Simulation summary

Within BLYP, Cd substituting for Ga in a sheet of GaSF (1 in 12) is found to have an ionization potential of 7.9 eV.

Within DFT-PBEsol, Mg2Zn6S2Te5I [P1] (close pair) (remark: doubtful: the reference from which the result counts may be unsound) is found to have an energy change ΔE on forming the pair from isolated defects of -0.373 eV.

Within rev-vdW-DF2, a nanosheet of MoWS3Te [Cm, monoclinic] (thickness 1 layer) is found to have an energy of cleavage of 0.4 J/m².

Scandium substituting for yttrium in PdYBa2O6 [Fm-3m, cubic] (sublattice concentration 1/4) was studied in DFT-HSE06 (remark: doubtful: the cells may be in different spin or electronic states, so their differences needn't come from the stated change), where its electronic density of states near the Fermi level (within about 0.4 eV) equals 0.596 states/eV per atom.

In experiments on YInO3 (P63cm), the band gap is 3.8 eV (powder, diffuse reflectance edge). h-yttrium indium oxide was studied in optB88-vdW, where its calculated largest gap near E_F equals 2.194 eV and its calculated HOMO-LUMO energy gap ΔE_HL equals 2.194 eV.

NbRbI6 [R-3, rhombohedral] was studied in DFT (LDA) (remark: doubtful), where its reciprocal of the direction-averaged inverse hole effective mass equals 0.382 m_e.

Within MS-B86bl, a neutral Zn-on-La antisite in LaNi3Zn2 [P6/mmm] (36-atom cell, from the pure elements) (remark: doubtful: it includes the strain energy of another functional's geometry) is found to have a ΔE_f of 1.1 eV.

Within DFT-r2SCAN, the (010) surface of Pt6Ni5Si [Cmmm] (17.3 Å film) is found to have a work function φ of 5.2 eV.